Computed values

Q: What does r2SCAN+D3(BJ) give for HfN2O6F2 (space group P-3m1) (remark: doubtful: two programs disagree under rVV10; without LO-TO splitting)?
A: The top zone-centre optical mode is 1137 cm-1.

Task: estimate the PBEsol+DMFT result for 1T-titanium ditelluride (space group No. 164).
Answer: highest long-lived on-site d-electron moment in the paramagnetic (PM) phase 0.118 μB, largest instantaneous d-shell magnetic moment 1.547 μB and quasiparticle mass enhancement factor m*/mb 1.153

Q: What does DFT-LDA give for strontium hexafluorogermanate (space group No. 225) (remark: doubtful: it includes the strain energy of another functional's geometry)?
A: The formation energy from the elements is -3.27 eV per atom.

Task: estimate the DFT (r2SCAN) result for NiAu₂CuSn₂ (space group No. 71) (+1.5% uniaxial strain parallel to [001]).
Answer: maximum distance from Ni to its first-shell neighbors 2.868 angstrom and mean transverse normal strain -0.585 %

Q: What does DFT (PBEsol) give for NbB2 (space group Pmmn)?
A: The formation energy from the elements is -0.26 eV per atom.
Experimentally, NbB2 (P6/mmm) has a formation enthalpy of -180 kJ/mol (give or take 0.016, one of five measurements, from −0.60 to −0.85 eV, at 298 K).

Task: estimate the DFT (PBEsol) result for Tl2TeCl2Br4 (space group I4/m).
Answer: me* 0.57 m_e

Q: What does WC give for Li₃Cu (space group No. 225)?
A: The volume per atom is 15.0 Å^3/atom.

Task: estimate the GFN1-xTB (tight binding) result for ordered Ge₀.₂₅Si₀.₇₅ (space group No. 12).
Answer: lowest zone-center optical phonon frequency (negative if imaginary) 78.16 cm-1

Task: estimate the BEEF-vdW result for BaSrMnTeO6 (space group F-43m) (remark: not the ground state).
Answer: volume per atom 14.0 Å^3/atom

Task: estimate the B1WC result for ZnGaAlS₂O₂ (space group No. 5) (under biaxial strain of -2% in the (001) plane).
Answer: calculated energy band gap 2.59 eV

Q: What does DFT (PBEsol) give for GaIn₂Sb₃ (space group No. 156)?
A: The second-order elastic constant C33 is 86.44 GPa, the second-order elastic constant C44 is 20.42 GPa, the Poisson's ratio from the Hill-averaged bulk and shear moduli is 0.284, the HV (empirical estimate) is 3.428 GPa, the speed of sound (longitudinal, polycrystalline) is 3.655 km/s and the S-wave velocity of the polycrystalline material is 2.007 km/s.

Q: What does GFN1-xTB (tight binding) give for ordered PbSe₀.₈Te₀.₂ (space group No. 12)?
A: The bulk modulus is 96 GPa.

Task: estimate the CAM-B3LYP result for Ba2AlTaO6 (space group Fm-3m) (+1.5% uniaxial strain along [001]).
Answer: calculated Eg^dir 8.266 eV

Task: estimate the hybrid DFT (HSE06) result for Co₈B₃C (space group No. 89) (remark: doubtful: it relaxed to a cell whose proportions differ from the given one's by over 8%).
Answer: calculated energy band gap 0.00 eV

Q: What does PET-OMAD-S (machine-learned potential) give for Sc₂InAl₂N₅ (space group No. 166) (pressure: 12 GPa)?
A: The volume per atom is 9.8 Å^3/atom.

Task: estimate the DFT (r2SCAN) result for Hf₃CO₂ (space group No. 71) (under biaxial strain of +2% in the (001) plane) (remark: without LO-TO splitting).
Answer: top zone-centre optical mode 694 cm-1

Task: estimate the DFT-LDA result for MoPd3 (space group R-3m).
Answer: volume per atom 14.3 Å^3/atom

Q: What does DFT (r2SCAN) give for AgCuHgSnTe₄ (space group No. 82)?
A: The a is 6.404 angstrom, the lattice parameter c is 12.50 angstrom, the density is 6.484 g/cm^3, the mean NN distance is 2.662 angstrom, the shortest bond length from Ag to its first coordination sphere is 2.780 angstrom and the maximum distance from Ag to its first-shell neighbors is 2.780 angstrom.

Task: estimate the DFT (r2SCAN) result for Ca₂CdTe₃ (space group No. 164).
Answer: directional harmonic mean hole mass ⟨1/mh*⟩⁻¹ 0.442 m_e

Task: estimate the hybrid DFT (HSE06) result for ordered Hf₀.₂₅Ti₀.₇₅ (space group No. 123).
Answer: formation energy from the elements 0.13 eV per atom

Task: estimate the N12 result for Al₃B₂N₄Sb (space group No. 160).
Answer: formation energy from the elements -0.59 eV per atom

Q: What does HISS give for AlHBr (space group Immm) (on the lattice of TlHBr)?
A: The calculated energy band gap is 2.67 eV.

Task: estimate the rVV10 result for AsP₃O₄F₄ (space group No. 1).
Answer: volume per atom 16.0 Å^3/atom

Task: estimate the DFT (r2SCAN) result for CaP₄ (space group No. 14).
Answer: me* 0.82 m_e